First-principles data

With r2SCAN, we obtain for HfTiV2O8 [P2] (at 4.5 GPa) a net magnetization of 0.17 μB per atom.

Calculations on MnCoPtNi [Pmm2, #25] (+1% biaxial strain in (100), no Poisson relaxation) with TPSS yield a net magnetization of 1.56 μB per atom.

Calculations on Mn3CuZn4 [Cmmm] (+3.6% shear strain between [010] and [001]) with PBEsol yield a net magnetization of 1.03 μB per atom.

As measured, unstrained TbN (Fm-3m) has a saturation moment per atom of 4.25 μB (low-temperature saturation moment). Calculations on NaCl-type TbN (+1.6% [111] uniaxial strain) with PBEsol yield a net magnetization of 3.03 μB per atom.

Calculations on a freestanding sheet of NiI$_{2}$ with PBE yield a net magnetization of 0.67 μB per atom.

With PBE, we obtain for CoNiAl2 [P4/mmm] a net magnetization of 0.18 μB per atom.

With PBE+U, we obtain for PbMnF$_{4}$ [I4$_{1}$/a, #88] a net magnetization of 0.00 μB per atom.

Calculations on CrNbN$_{2}$ [P4/mmm, #123] (+1.6% [001] uniaxial strain) with PBEsol yield a net magnetization of 0.58 μB per atom.

Calculations on Co2PtAl [Pmmm] (-0.8% biaxial strain in the (100) plane) with PBE yield a net magnetization of 0.64 μB per atom.

Calculations on Ba$_{3}$MnGe$_{5}$O$_{14}$ [P321, #150] with r2SCAN yield a net magnetization of 0.22 μB per atom.

When NaNiF3 (phase not stated) is measured, the saturation moment per atom is 0.0118 μB (in a saturating field, 77 K, weak ferromagnetic moment of canted antiferromagnet). With HSE06, we obtain for NaNiF3 [Cmcm] a net magnetization of 0.40 μB per atom.

With HSEsol, we obtain for CrTaO$_{4}$ [Pmn2$_{1}$, #31] a net magnetization of 0.50 μB per atom.

Calculations on HfNbV$_{2}$O$_{8}$ [P2/m, #10] with LDA yield a net magnetization of 0.24 μB per atom.

With r2SCAN, we obtain for Co$_{3}$Fe [Pm$\bar{3}$m, #221] a net magnetization of 2.03 μB per atom.

With PBEsol, we obtain for KLaRu$_{2}$O$_{6}$ [P4/mmm, #123] (strained +3.6% in shear between [110] and [001]) (remark: doubtful) a net magnetization of 0.06 μB per atom.

Calculations on Na3V2FeO6 [C2/m] with r2SCAN yield a net magnetization of 0.00 μB per atom.

Calculations on BiPFe$_{2}$O$_{6}$ [R3m, #160] (AFM, alternating (10$\bar{1}$1) planes) with PBEsol yield a net magnetization of 0.00 μB per atom.

With r2SCAN, we obtain for Fe7Pd [Cmmm] (+2% uniaxial strain along [100]) a net magnetization of 2.42 μB per atom.

With PBE, we obtain for Li$_{6}$CoPb$_{2}$ [P$\bar{6}$2m, #189] a net magnetization of 0.10 μB per atom.

When FeCl2 (R-3m) is measured, the saturation moment per atom is 1.467 μB (single crystal, in a saturating field, 4.2 K, saturation magnetisation above the metamagnetic transition). With WC, we obtain for FeCl$_{2}$ [C2/m, #12] (remark: not the ground state) a net magnetization of 0.00 μB per atom.

When FePt (L1_0, P4/mmm) is measured, the saturation moment per atom is 1.7 μB (approximate value, magnetometry). With PBE, we obtain for FePt [Pm-3m] (remark: not the ground state) a net magnetization of 1.70 μB per atom.

Calculations on VHfTaS$_{6}$ [P3m1, #156] (lattice parameters set to VHfTaSe$_{6}$ values) with PBE+D3(BJ) yield a net magnetization of 0.12 μB per atom.

Calculations on Sr$_{2}$TiMnO$_{6}$ [P4/mmm, #123] with HSE06 (remark: not the ground state) yield a net magnetization of 0.30 μB per atom.

As measured, unstrained VAu4 (Ni4Mo type, I4/m) has a saturation moment per atom of 0.184 μB. With PBEsol, we obtain for VAu4 [I4/m] (+2.4% biaxial strain in the (110) plane) a net magnetization of 0.39 μB per atom.

With PBE, we obtain for Mo$_{2}$MnB$_{2}$ [P4/mbm, #127] a net magnetization of 0.00 μB per atom.

In experiments on Ru2PrSi2 (I4/mmm), the net moment is 0.54 μB/atom (by magnetisation measurements, on a single crystal). Calculations on Ru2PrSi2 [No. 139] with PBE+SOC yield a net magnetization of 0.42 μB per atom.

With r2SCAN, we obtain for VCo$_{2}$NiSi$_{2}$ [Pmc2$_{1}$, #26] a net magnetization of 0.48 μB per atom.

With PBE, we obtain for MnCoSn$_{4}$ [I422, #97] (ε$_{biax}$ = +0.75% in the (110) plane) (remark: doubtful) a net magnetization of 0.00 μB per atom.

With PBEsol, we obtain for VNbO$_{4}$ [Cmmm, #65] (ε$_{biax}$ = +0.5% in the (001) plane) a net magnetization of 0.30 μB per atom.

With revPBE, we obtain for Bi2IrFeO6 [P4mm] a net magnetization of 0.48 μB per atom.

With PBEsol, we obtain for MnRh2O4 [Fd-3m] (+1.2% biaxial strain in the (001) plane) a net magnetization of 0.00 μB per atom.

Calculations on K$_{2}$CuMnF$_{6}$ [Fm$\bar{3}$m, #225] with LAK yield a net magnetization of 0.40 μB per atom.